crystal & space group & system & lab value & method & average volume per atom [Å3/atom] \\
\hline
TiAl3-type VPt$_3$ & - & +1.2% biaxial strain in the (001) plane & unstrained VPt3 (I4/mmm): volume 14.36 Å³/atom (diffraction) & DFT (PBEsol) & 14.5 \\
Mn$_5$Co$_6$Ge & Immm, orthorhombic & +1% uniaxial strain along [001] & - & PET-OMat-S (machine-learned potential) & 11.6 \\